DFT results

At the SCAN level, Hf$_{2}$SnC MAX phase shows an incompressibility of 154 GPa. In experiments on it, the bulk modulus is 169 GPa (211 MAX phase, hexagonal, powder, 300 K, high-pressure energy-dispersive XRD in DAC). At the LAK level, hexagonal close-packed Mg shows an effective isotropic shear modulus μ of 25.1 GPa, an E (polycrystalline average) of 62.9 GPa, a polycrystalline Poisson's ratio ν of 0.251, an elastic stiffness constant C$_{11}$ of 77.7 GPa, an elastic stiffness constant C$_{12}$ of 31.2 GPa and an elastic stiffness constant C$_{13}$ of 21.3 GPa. As measured, it has a shear modulus of 17 GPa (approximate engineering value), a Young's modulus of 43.6 GPa, a Poisson's ratio of 0.29 (isotropic), a C11 of 59.7 GPa (hexagonal, single crystal, 293 K, ultrasonic), a C12 of 24.9 GPa (single crystal) and a C13 of 21.6 GPa (at room temperature, on a single crystal). According to optB88-vdW, 1T-VSe$_{2}$ (remark: without LO-TO splitting) has a top zone-centre optical mode of 323 cm-1. According to OFR2, paraguanajuatite (Bi$_{2}$Se$_{3}$) has an elastic stiffness constant C$_{33}$ of 28.6 GPa, an elastic stiffness constant C$_{44}$ of 16.1 GPa and an elastic stiffness constant C$_{66}$ of 29.0 GPa. According to PBE+U, Cu6 La4 Mn1 S10 (P$\bar{1}$, triclinic) has an E$_{f}$ of -1.2 eV per atom. At the SCAN level, Ag5 I1 O6 (R$\bar{3}$c, rhombohedral) shows a lattice parameter a of 5.886 Å and a lattice parameter c of 32.511 Å. Experiment gives it a = 5.937, c = 32.147 Å (diffraction). At the rev-vdW-DF2 level, mcconnellite (CuCrO$_{2}$) shows an E$_{f}$ of -1.6 eV per atom. Experimentally, CuCrO2 (R-3m) has a formation enthalpy of -670.8 kJ/mol (delafossite 3R, powder, 298 K, third-law analysis of literature emf data with measured heat capacity). According to MACE-MPA-0 (a learned potential that was trained on PBE), at its own relaxed structure and not DFT's, cubic Laves phase ScNi$_{2}$ has an E$_{f}$ of -0.5 eV per atom. In experiments on ScNi2 (Fd-3m), the formation enthalpy is -129 kJ/mol (give or take 0.024, by direct synthesis calorimetry). According to AM05, andradite garnet Ca$_{3}$Fe$_{2}$Si$_{3}$O$_{12}$ has an incompressibility of 141 GPa. In the lab, it shows a bulk modulus of 157 GPa (andradite, garnet, single crystal, 298 K, adiabatic, 96 mol% andradite). According to vdW-DF-cx, B1 H4 Li1 (Pnma, orthorhombic) has a cell volume per atom of 9 A^3/atom. At the HSE06 hybrid DFT level, Be4 H2 O9 Si2 (Cmc2$_{1}$, orthorhombic) shows an E$_{f}$ of -2.6 eV per atom. At the HSEsol level, tiemannite (HgSe) shows an effective isotropic shear modulus μ of 16.7 GPa, an E (polycrystalline average) of 45.6 GPa, a polycrystalline Poisson's ratio ν of 0.365, an elastic stiffness constant C$_{11}$ of 68.5 GPa, an elastic stiffness constant C$_{12}$ of 50.3 GPa and an elastic stiffness constant C$_{13}$ of 50.3 GPa. As measured, it has a shear modulus of 14.8 GPa (isotropic average of measured elastic constants), a Poisson's ratio of 0.361 (isotropic average of measured elastic constants), a C11 of 62.2 GPa (zinc blende, 292 K, ultrasound) and a C12 of 51.9 GPa. According to PBE0, wurtzite-stannite Li$_{2}$CdGeS$_{4}$ has a cell volume per atom of 21 A^3/atom. As measured, it has a volume of 21.10 Å³/atom (296 K, diffraction). According to HSE06 hybrid DFT, stannite Cu$_{2}$ZnGeSe$_{4}$ (I$\bar{4}$2m, tetragonal) (with r2SCAN cell and atomic positions) has a theoretical E$_{gap}$ of 0.8 eV. In the lab, Cu2ZnGeSe4 (phase not stated) shows a band gap of 1.63 eV (direct). At the r2SCAN meta-GGA level, orthorhombic CaZrO$_{3}$ (Pnma, orthorhombic) shows an E$_{f}$ of -3.6 eV per atom. Experimentally, it has a formation enthalpy of -1765.2 kJ/mol (298 K). At the r²SCAN+rVV10 level, C16 Zr$_{2}$Ni (I4/mcm, tetragonal) shows an effective isotropic shear modulus μ of 18.6 GPa, an E (polycrystalline average) of 53.1 GPa, a polycrystalline Poisson's ratio ν of 0.430, an elastic stiffness constant C$_{11}$ of 170 GPa, an elastic stiffness constant C$_{12}$ of 138 GPa and an elastic stiffness constant C$_{13}$ of 90.6 GPa. Experiment gives it a C11 of 159 GPa (CuAl2 (C16) type), a C12 of 128.2 GPa (single crystal, 293 K) and a C13 of 85.7 GPa (single crystal, 293 K). Experiment gives Zr2Ni (I4/mcm) a Young's modulus of 76.82 GPa (polycrystal, film, nanoindentation). At the PBE0 level, CrSb2 (Pnnm) (remark: in its own antiferromagnetic order) shows a net magnetic moment μ of 0.0 μB/atom. In the lab, CrSb2 (I4/mcm) shows a saturation moment per atom of 0.4 μB (saturation moment). At the revTPSS level, Ce1 K2 O8 P2 (I4$_{1}$/amd, tetragonal) shows a lattice parameter a of 6.889 Å and a lattice parameter c of 17.853 Å. In the lab, it shows a = 7.032, c = 16.68 Å (diffraction). At the HSE06 hybrid DFT level, cubic TlI (remark: too near zero to be told from an imaginary frequency) shows a Γ-point TO mode frequency of 16.9 cm-1. As measured, it has a zone-centre TO phonon of 53 cm⁻¹ (CsCl type, infrared absorption). According to optB86b-vdW, H3 In1 O3 (R$\bar{3}$, rhombohedral) has a cell volume per atom of 9 A^3/atom. At the revPBE+D3 level, phenacite (Be$_{2}$SiO$_{4}$) shows a theoretical E$_{g}$^dir of 6.16 eV. As measured, Be2SiO4 (R-3) has a band gap of 8.5 eV (single crystal, 300 K, estimate from VUV reflection and luminescence excitation spectra). According to HSE06+D3, scheelite-type NaIO4 (I41/a) has a cell volume per atom of 13 A^3/atom. When it is measured, the volume is 14.18 Å³/atom (diffraction). According to r2SCAN meta-GGA, Cs2HfF6 (P-3m1) has a cell volume per atom of 20 A^3/atom. In the lab, it shows a volume of 19.65 Å³/atom (diffraction). According to revTPSS, delta-MoN (P63mc) has an effective isotropic shear modulus μ of 226 GPa, an E (polycrystalline average) of 560 GPa, a polycrystalline Poisson's ratio ν of 0.237, an elastic stiffness constant C$_{11}$ of 565 GPa, an elastic stiffness constant C$_{12}$ of 200 GPa and an elastic stiffness constant C$_{13}$ of 236 GPa. In the lab, it shows a shear modulus of 190 GPa (ultrasonic sound velocities). According to HSE06+D3, monoclinic ZrO$_{2}$ has a theoretical E$_{g}$^dir of 5.38 eV. Experiment gives ZrO2 (P21/c) a smallest direct gap of 5.3 eV (monoclinic, electron energy loss spectroscopy). According to rVV10, Ta2AlC MAX phase (P63/mmc) has a lattice parameter a of 3.107 Å and a lattice parameter c of 14.007 Å. Experiment gives Ta2AlC (P63/mmc) a = 3.07, c = 13.8 Å (MAX phase). At the GGA-PBE level, Pt1 Te1 (R$\bar{3}$m, rhombohedral) shows a longitudinal sound speed of 2.69 km/s, a transverse sound velocity of 1.41 km/s and a Θ$_{D}$ of 158 K. According to PBE+U, Ni$_{3}$(BO$_{3}$)$_{2}$ kotoite has a high-frequency dielectric constant of 3.86. At the BEEF-vdW level, CsYZnSe3 (Cmcm) shows an E$_{f}$ of -1.5 eV per atom. According to DFT-LDA, orthorhombic Ag$_{2}$CrO$_{4}$ has an E$_{f}$ of -1.2 eV per atom. In experiments on Ag2CrO4 (Pnma), the formation enthalpy is -731.74 kJ/mol, or -1.0834 eV/atom (298 K). According to HSE06 hybrid DFT, LaB6 (Pm-3m) has a lattice parameter a of 4.140 Å. Experiment gives it a = 4.156 Å (cubic hexaboride). At the revPBE level, cubic UN shows an E$_{f}$ of -1.2 eV per atom. In the lab, UN (Fm-3m) shows a formation enthalpy of -72.4 kcal/mol (298 K, recommended value, calorimetry).